Simulation summary

- monoclinic Nb1 O4 V1(010) slab (P21/c), 7.1 Å film: DFT (PBEsol) calculated band gap 0.00 eV
- monoclinic Cd4 Pb1 S5(010) slab (C2/m), 3.9 Å film: WC calculated band gap 1.86 eV
- hexagonal Mo1 N2 V1(11-20) slab (P-6m2), 5.6 Å film: optB88-vdW calculated band gap 0.00 eV
- CoAl2 (P-3m1), (11-20) surface, 6.9 Å film: DFT (r2SCAN) calculated band gap 0.00 eV
- monoclinic Hf2 S1 Se5 Zr1 (Cm): PBE+D3(BJ) calculated band gap 0.28 eV
- alpha-silver gallium oxide(11-20) slab, 6.0 Å film: HSE06@PBE calculated band gap 2.08 eV; vs expt.: bulk AgGaO2 (R-3m): optical gap 2.4 eV (powder, optical onset)
- monoclinic HZO (HfZrO4) (P21/c), (001) slab, 5.4 Å film: vdW-DF2 calculated band gap 3.35 eV
- 3R-WS2 (R3m), sheet, 2 layers: PBE0@PBE calculated band gap 2.56 eV; vs expt.: WS2 (R3m): optical gap 2.02 eV (film, 1 layer, photoluminescence band centre)
- monoclinic O4 Si1 Sn1 (P21/c): GLLB-SC calculated band gap 4.39 eV
- orthorhombic O4 Ti1 V1 (Cmmm): DFT (PBE) calculated band gap 0.00 eV
- MoSeTe (P63mc), sheet, 2 layers: HSEsol calculated band gap 1.14 eV
- NbSn2S4Se2 (Cm), sheet, 2 layers: DFT-LDA calculated band gap 0.00 eV
- rhombohedral Ge1 Pt2 Si1 Ti2(11-20) slab (R3m), 8.3 Å film: DFT (r2SCAN) calculated band gap 0.16 eV
- zinc blende aluminium phosphide(110) slab, 9.7 Å film: HSE03 calculated band gap 1.57 eV; vs expt.: bulk AlP (F-43m): band gap 2.45 eV (300 K, indirect)
- rhombohedral zinc germanium nitride (ZnGeN2) (R3m): hybrid DFT (HSE06) calculated band gap 0.27 eV; vs expt.: ZnGeN2 (orthorhombic, Pna21): band gap 3.3 eV (direct)
- hexagonal Pb1 Tl3 (P63/mmc): DFT-LDA calculated band gap 0.00 eV
- rhombohedral As1 Au1 Bi1 Br1 (R3m): DFT-LDA calculated band gap 0.00 eV
- monoclinic Nb1 Re1 S6 W1 (Cm), freestanding sheet, 2 layers: PBE+D3(BJ) calculated band gap 0.89 eV
- orthorhombic C3 Ge1 (Imm2): DFT (PBEsol) calculated band gap 0.00 eV
- rhombohedral In3 O6 Sc1 (R3): PBE0 calculated band gap 4.17 eV
- Ge (P43212), (001) surface, 3.6 Å film, hydrogen-capped: DFT (PBE) calculated band gap 2.70 eV
- orthorhombic Cs1 Hg1 Se3 Y1(110) slab (Cmcm), 4.1 Å film: HSE06@PBE calculated band gap 2.80 eV; vs expt.: bulk Cs1 Hg1 Se3 Y1 (Cmcm): band gap 2.54 eV (single crystal, (001) face, single-crystal optical absorption)
- paraelectric lithium tantalate: HSE06@PBE calculated band gap 5.09 eV; vs expt.: LiTaO3 (R3c): band gap 4.7 eV
- orthorhombic Ge2 Si1 (Pmn21): hybrid DFT (HSE06) calculated band gap 1.09 eV
- Sr2TiSnO6 (I4/m), (100) surface, 11.3 Å film: PBE0 calculated band gap 4.90 eV
- fluorite cadmium(II) fluoride: HSE06@PBE calculated band gap 5.31 eV; vs expt.: band gap 8.0 eV (approximate value)
- ZnTe (F-43m), (110) surface, 4.4 Å film: hybrid DFT (HSE06) calculated band gap 3.17 eV; vs expt.: bulk ZnTe (F-43m): band gap 2.26 eV (bulk)
- monoclinic Na1 Sb1 (P21/c): HSE06@PBE calculated band gap 0.89 eV; vs expt.: band gap 0.82 eV
- hexagonal boron arsenide (BAs) (P63/mmc), freestanding sheet, 3 layers: HSE03 calculated band gap 0.27 eV; vs expt.: bulk BAs (zincblende, F-43m): band gap 1.83 eV (single crystal, UV-Vis transmission)
- orthorhombic O2 Rb2 Sn1 (P212121): PBE0@PBE calculated band gap 3.78 eV
- low cristobalite (silicon dioxide): r²SCAN+D4 calculated band gap 6.38 eV; vs expt.: SiO2 (quartz, P3121): band gap 9.0 eV (approximate)
- rhombohedral Cd2 Hg1 S5 Zn2(11-20) slab (R3m), 6.0 Å film: HSE03 calculated band gap 2.63 eV